Computed values

GGA-PBEsol gives Ir2NiAgAl4 (Cmmm) a density of states within about 0.2 eV of the Fermi energy of 0.321 states/eV per atom.

GGA-PBE gives SnGe2Si7 (R3m) (+2.25% biaxial strain in the (0001) plane) an energy difference ΔE with respect to the unstrained lattice of 11.78 meV per atom and a mean in-plane normal stress in the tension-positive convention of 3.641 GPa.

PBE+U gives a 2D form of BrClCo a maximum spin magnetic moment on a single atom of 2.710 μB.

GGA-PBEsol gives Y3Ni13B2 (P6/mmm) (at 1.5 GPa) a cell volume per atom of 12 Å^3/atom.

r2SCAN+rVV10 gives H12N6NiO4 (C2/m, #12) (under uniaxial strain of +3.6% in the [010] direction) a maximum spin magnetic moment on a single atom of 1.572 μB, an energy difference ΔE with respect to the unstrained lattice of 0.627 meV per atom and an axial stress under uniaxial loading (tensile positive) of 1.025 GPa.

PW91 gives CoCu (R-3m, #166) (remark: doubtful: it includes the strain energy of another functional's geometry) an enthalpy of formation of 0.2 eV/atom.

r²SCAN predicts that CoFe2Ni (P4/mmm, #123) has a net magnetic moment μ of 2.1 Bohr magnetons per atom.

SCAN predicts that ordered Sn0.5Si0.5O2 (Cmmm, #65) (+1% (001) biaxial strain) has a m_h* (harmonic average over directions) of 1.415 m_e.

r²SCAN gives BaHfO7Ti2 (Imma, #74) (at 16 GPa) (remark: doubtful: the result may have an error that comes from the set-up or the analysis) a conduction-band effective mass of 0.91 m_e.

GFN1-xTB (tight binding) predicts that AlAs6Ga6Sb (Cm, #8) (+1.6% equibiaxial strain in (001), other strain components zero) has an energy difference ΔE with respect to the unstrained lattice of 4.949 meV per atom and a mean in-plane normal stress in the tension-positive convention of 1.954 GPa.

PET-MAD-S 1.6 (machine-learned potential) gives N5Sc4Y (I4/m, #87) (remark: without LO-TO splitting) an ω_max(Γ) of 567 cm⁻¹.

GGA-PBEsol predicts that Se2W (P42/mnm, #136) has an enthalpy of formation of -0.1 eV/atom. Experiment gives Se2W (P63/mmc) a formation enthalpy of -190.2 kJ/mol (298.15 K, third-law evaluation of vapour pressures at 1173-1423 K, uncertainty 10 kJ/mol, Knudsen effusion).

GGA-PBEsol gives CrMoSi2 (P21, #4) (-1.6% (001) biaxial strain) (remark: doubtful) a net magnetic moment μ of 0.0 Bohr magnetons per atom.

GGA-PBEsol gives AsNb (I41md, #109) an incompressibility of 178 GPa. In the lab, it shows a bulk modulus of 180 GPa (tetragonal, high-pressure XRD).

PBE+U predicts that LiCdVO4 (P4322) has an enthalpy of formation of -2.1 eV/atom.

optB86b-vdW gives a 2D form of BrCrO (biaxial strain ε_∥ = -3%) a calculated energy band gap of 0.5 eV.

LDA gives anatase O2Ti (I41/amd, #141) a wavenumber of the lowest-lying optical phonon at the Brillouin zone centre (negative if imaginary) of 156.5 cm⁻¹.

LAK gives FeNiPdRh (Pmmm, #47) a density of states within about 0.2 eV of the Fermi energy of 0.396 states/eV per atom, a mean magnitude of the group velocity on the Fermi surface of 5.599 10⁵ m/s, a degree of spin polarisation around E_F of -28.85 % and a maximum spin magnetic moment on a single atom of 3.372 μB.

GGA-PBE gives ordered Sc0.75In0.25N (Cmmm, #65) (-2.4% (001) biaxial strain) a m_h* (harmonic average over directions) of 0.399 m_e, an energy difference ΔE with respect to the unstrained lattice of 19.21 meV per atom and a mean in-plane normal stress in the tension-positive convention of -10.95 GPa.

GGA-PBE gives Mg2O4Zr (Fd-3m, #227) (remark: without LO-TO splitting) an ω_max(Γ) of 742 cm⁻¹.

GGA-PBEsol predicts that Bi2FeO6Ru (R3, #146) has a cell volume per atom of 12 Å^3/atom.

HSE06@PBE predicts that ordered In0.75Ga0.25S (P3m1, #156) (at the lattice parameters of In3GaSe4) has a calculated E_g^dir of 1.077 eV.

GGA-PBEsol predicts that GeMn2MoO7 (Cm, #8) has an enthalpy of formation of -1.7 eV/atom.

PBEsol0 predicts that Cu2InGaS4 (I-4) has a calculated E_g^dir of 2.117 eV.

GGA-PBE predicts that In2GaAlN4 (P3m1) (+1% biaxial strain in the (0001) plane) has a m_h* (harmonic average over directions) of 0.298 m_e.

GGA-PBEsol predicts that FeNi2Pt (R-3m, #166) has a length of lattice vector a of 2.607 Å, a lattice constant c of 24.64 Å, a crystal density of 12.65 g cm⁻³ and a mean nearest-neighbor separation of 2.484 Å.

GGA-PBEsol gives Al4AuCu (Cccm, #66) (under uniaxial strain of +2.4% in the [100] direction) a length of lattice vector a of 5.155 Å, a unit-cell parameter b of 8.660 Å, a lattice constant c of 8.566 Å, a crystal density of 6.398 g cm⁻³, a mean nearest-neighbor separation of 2.600 Å and a shortest Cu nearest-neighbour distance of 2.578 Å.

PBE+D3(BJ) gives ordered In0.25Ga0.75Te (P3m1, #156) (-0.8% (0001) biaxial strain) a calculated E_g^dir of 0.455 eV.

SevenNet-l3i5 (machine-learned potential) gives AlIn6SnZr10 (P-31m, #162) a G_H of 27.01 GPa, an isotropic Young's modulus in the Voigt–Reuss–Hill (VRH) scheme of 74.11 GPa, a C11 of 144.8 GPa, a C12 of 76.04 GPa, a C13 of 67.35 GPa and a C33 of 156.9 GPa.

PET-OMat-S (machine-learned potential) gives CoMg2 (P-3m1, #164) a cell volume per atom of 17 Å^3/atom.

GGA-PBEsol predicts that Al6Ni2Ti3V (P2/m, #10) has an enthalpy of formation of -0.4 eV/atom.

GGA-PBEsol predicts that a 2D form of BN (biaxial strain ε_∥ = -1.5%) has a mean nearest-neighbor separation of 1.425 Å, a thickness between the outermost atoms of 0.000 Å, a shortest B nearest-neighbour distance of 1.425 Å and a first-shell B bond distance (max.) of 1.425 Å.